Cu$_2$O$_4$SnZn [No. 164] by GGA-PBEsol -> volume 13 Å3/atom
Cu$_2$InNi [No. 216] by r²SCAN -> volume 13 Å3/atom
AlAs$_8$Ga$_6$In [No. 121], ε_[100] = +1%, uniaxial by LDA -> volume 23 Å3/atom
NNb [No. 186], at 9 GPa by PET-MAD-S 1.6 (machine-learned potential) -> volume 13 Å3/atom; vs measured: NNb (Fm-3m) at ambient pressure: volume = 10.50 Å³/atom (diffraction)
2H-CSi [No. 186], at 10 GPa by GGA-PBEsol -> volume 10 Å3/atom; vs measured: CSi (P63mc) at ambient pressure: volume = 10.34 Å³/atom (diffraction)
LaLuO$_6$Sc$_2$ [No. 146] by MACE-MPA-0 (machine-learned potential) -> volume 15 Å3/atom
FeB-type SiTi [No. 62], ε_[010] = +0.8%, uniaxial by GGA-PBEsol -> volume 15 Å3/atom
Al$_2$Ce$_2$GeSi [No. 44], ε_[001] = +2%, uniaxial by MACE-MPA-0 (machine-learned potential) -> volume 22 Å3/atom
AsTi [No. 225] by r²SCAN -> volume 17 Å3/atom
Au$_2$Br$_5$Cs$_2$I [No. 42] by GGA-PBE -> volume 39 Å3/atom
HgTe [P3221] by r²SCAN -> volume 33 Å3/atom; vs measured: HgTe (F-43m): volume = 34.01 Å³/atom (diffraction)
GaInS$_3$ [No. 161] by SevenNet-l3i5+D3(BJ) (machine-learned potential) -> volume 20 Å3/atom